Q: What does r²SCAN+rVV10 give for Al3SbTe3 [P21]?
A: The calculated band gap is 1.47 eV.

Task: estimate the r2SCAN result for CuZnSi3N5 [P21].
Answer: shear modulus 124 GPa and Young's modulus 312 GPa

Task: estimate the r2SCAN result for Nb20WO53 [P4/m].
Answer: net magnetic moment 0.00 μB/atom

Task: estimate the HSE06 result for SrCa(CO3)2 [R-3].
Answer: calculated band gap 6.95 eV

Q: What does HSEsol give for Ag16In16TeSe16S15 [P2, monoclinic]?
A: The net magnetic moment is 0.00 μB/atom.

Task: estimate the HSE06 result for W2As4S7 [R3].
Answer: calculated least direct gap 2.17 eV

Q: What does r2SCAN give for Ti3Ta2Re4Pd(001) [P4/mmm, tetragonal]?
A: The surface energy is 1.98 J/m2.

Task: estimate the r²SCAN+rVV10 result for Sr6PbZr(BO3)6 [R-3, rhombohedral].
Answer: volume 13.0 Å³/atom

Q: What does r2SCAN give for Mn2Fe6GeAs7 [Pm, monoclinic]?
A: The density is 7.39 g/cm³, the energy above competing phases is 70 meV/atom and the states at Fermi level is 0.42 per eV per atom.

Q: What does HSE06 with spin-orbit coupling where it matters, averaged at 300 K, over all directions give for TlGeCl3 [Pc, monoclinic] (carriers: holes)?
A: The mean hole mass in HSE06 is 0.87 mₑ.

Q: What does r2SCAN give for HfMnAs2 [P-3m1, trigonal] (elements: metals)?
A: The energy of the cheapest swap of two unlike atoms is 0.94 eV.

Q: What does G0W0@r²SCAN give for KMgBi [P4/nmm, tetragonal] (start: r²SCAN)?
A: The least direct gap by G0W0 from r2SCAN is 1.32 eV and the excess of the least direct gap over the band gap by G0W0 from r2SCAN is 0.00 eV.
When KMgBi (P4/nmm) is measured, the band gap is 0.02 eV (single crystal, 5.2 K, scanning tunnelling spectroscopy).

Q: What does r2SCAN give for RbThS2(10-11) [R-3m, rhombohedral]?
A: The work function is 1.55 eV.

Q: What does r2SCAN give for TmNi2Ge2 [I4/mmm, tetragonal] (remark: 4f moments left out)?
A: The net magnetic moment is 0.00 μB/atom.

Q: What does r²SCAN+U give for Ba2ZnNiO5 [Imma, orthorhombic]?
A: The volume is 14.3 Å³/atom.

Q: What does r²SCAN+rVV10 give for NaBeSi3P5 [C2/c, monoclinic]?
A: The net magnetic moment is 0.00 μB/atom.

Task: estimate the r2SCAN result for HfSn2O6 [Pmmm, orthorhombic].
Answer: shear modulus 101 GPa and Young's modulus 262 GPa

Q: What does the study of doping limits (r²SCAN+rVV10, against HSE06's band edges) give for Pb3Mg2Se5 [R-3m, rhombohedral]?
A: The p-type doping limit above the valence-band top is -0.97 eV and the n-type doping limit below the conduction-band bottom is 0.33 eV.

Task: estimate the PBEsol result for Ca2Cu2Ga [Immm].
Answer: bulk modulus 57 GPa

Q: What does HSE06 give for MnGa3O6 [P-1, triclinic]?
A: The formation energy is -1.93 eV/atom.

Q: What does r²SCAN+rVV10 give for SiC [R3m, rhombohedral]?
A: The density is 3.23 g/cm³, the energy above competing phases is -321 meV/atom and the cohesive energy is 6.58 eV/atom.
Measurements on SiC (2H wurtzite, P63mc) find a density of 3.2 g/cm³ (single crystal, X-ray density, X-ray diffraction). Measurements on SiC (zinc blende, F-43m) find a cohesive energy of 1185 kJ/mol.

Task: estimate the r²SCAN+U result for LaMn2AuTe2O12 [C2/c].
Answer: bulk modulus 116 GPa

Q: What does r2SCAN give for Sr5CaCu12Si6Se24(130) [C2, monoclinic] (remark: perhaps lowered by a distortion)?
A: The surface energy is 0.39 J/m2.

Q: What does r2SCAN give for MgPt2Te2 [R-3m, rhombohedral]?
A: The density is 10.26 g/cm³, the energy above competing phases is 192 meV/atom, the cohesive energy is 3.97 eV/atom and the states at Fermi level is 0.33 per eV per atom.

Task: estimate the r2SCAN result for LiCdZnGaO4 [Pc].
Answer: shear modulus 37 GPa and Young's modulus 99 GPa

Q: What does r²SCAN+rVV10 give for the (11-22) surface of RaNbO3 [P63/mmc]?
A: The surface energy is 1.46 J/m2.

Q: What does HSE06 with spin-orbit coupling give for LiCuIn2S4 [I-4, tetragonal]?
A: The excess of the least direct gap over the band gap by HSE06 with spin-orbit coupling is 0.00 eV and the narrowing of HSE06's band gap by spin-orbit coupling is 0.01 eV.

Task: estimate the r²SCAN+rVV10 result for B1 SrSe.
Answer: shear modulus 31 GPa and Young's modulus 76 GPa

Q: What does r2SCAN give for CrPSe3 [C2/m]?
A: The volume is 24.0 Å³/atom.

Q: What does vdW-DF-cx give for Bi2SeS2 [Pnma]?
A: The net magnetic moment is 0.00 μB/atom.

Task: estimate the r2SCAN result for CuP15 [P21/c, monoclinic] (spin-paired calculation).
Answer: formation energy -0.05 eV/atom

Q: What does HSE06 give for RbKSn2O3 [R-3m, rhombohedral]?
A: The calculated band gap is 1.59 eV.